Calculated properties

## ordered In0.5Ga0.5Sb (P4/mmm)
r2SCAN results
N(E) within ~0.2 eV of EF: 0.455 states/eV per atom
mean Fermi speed: 9.613 10⁵ m/s

## MgHg2O3 (Cmc2_1)
LDA results
calculated bandgap: 0.0 eV

## AgNbS3 (R-3), R3 order with 38% unlike pairs
r2SCAN results
energy relative to the R3c ordering: -35.97 meV per atom

## Mo4S5Te3 (Pm)
PBE+D3(BJ) results
cell length a: 5.653 Å
lattice constant b: 3.273 Å
c-axis length: 12.82 Å
crystallographic density Dx: 6.489 g/cm^3
mean nearest-neighbour distance: 2.481 Å
lattice parameter β (conventional cell): 90.09 °

## ZrN (Fm-3m), on the lattice of NbN
PBE results
C44: 126.5 GPa
Poisson's ratio (Voigt–Reuss–Hill average): 0.291
polycrystalline longitudinal sound velocity: 9.065 km s⁻¹
shear sound speed (polycrystalline): 4.922 km s⁻¹
Debye temperature derived from elastic moduli: 740.1 K
observed: unstrained ZrN (Fm-3m): C44 = 138 GPa (295 K, neutron scattering), Poisson's ratio = 0.22 (sound velocity), Debye temperature = 515 K (calorimetric)

## FePO3 (C2/m)
rev-vdW-DF2 results
remark: not the ground state
cell volume per atom: 11 Å3/atom

## Heusler Co2FeIn
PBEsol results
mean Fermi speed: 5.556 10⁵ m/s
maximum spin magnetic moment on a single atom: 2.776 μ_B

## Sc2TiSiO7 (Cm), -1.2% biaxial strain in the (001) plane
PBE results
cell length a: 6.388 Å
lattice constant b: 8.666 Å
c-axis length: 5.056 Å
crystallographic density Dx: 3.365 g/cm^3
mean nearest-neighbour distance: 1.786 Å
shortest bond length from O to its first coordination sphere: 1.629 Å

## LaPdSn (F-43m)
r2SCAN results
crystallographic density Dx: 7.482 g/cm^3
mean nearest-neighbour distance: 2.971 Å
cell length a: 6.862 Å
mean distance between the lanthanum site and the 4 closest atoms: 2.971 Å

## Li2GeWO6 (R-3)
r2SCAN results
calculated minimum vertical band gap: 3.469 eV

## Cu (Fm-3m)
LDA results
N(E) within ~0.2 eV of EF: 0.279 states/eV per atom
mean Fermi speed: 11.47 10⁵ m/s
Voigt–Reuss–Hill shear modulus: 71.37 GPa
Hill-averaged Young's modulus: 191.6 GPa
C11: 248.7 GPa
C12: 179.6 GPa
observed: shear modulus = 45 GPa (291 K), Young's modulus = 120 GPa (fcc), C11 = 169 GPa (fcc), C12 = 123.9 GPa (single crystal, 293 K, adiabatic)

## TaSnS3Se, sheet, +2% biaxial strain in its plane
PW91 results
N(E) within ~0.2 eV of EF: 0.337 states/eV per atom
E_strained − E_unstrained: 6.612 meV per atom
mean in-plane 2D stress (positive = tensile): 1.369 N/m

## Mn3S4 (Fd-3m), +2.4% biaxial strain in the (111) plane
PBE results
cell volume per atom: 18 Å3/atom

## PdNi3Si2 (P-3m1), at 3 GPa
optB86b-vdW results
N(E) within ~0.2 eV of EF: 0.541 states/eV per atom

## ordered NaCl0.8Br0.2 (R-3m), -1.5% biaxial strain in the (0001) plane
PBEsol results
remark: without LO-TO splitting
top zone-centre optical mode: 251 cm^-1

## TiWN2 (Pmm2)
PBEsol results
remark: doubtful: differences from other cells or methods may come from unequal k-meshes, smearings or other settings
lowest zone-centre optic mode frequency (negative when imaginary): 245.8 cm^-1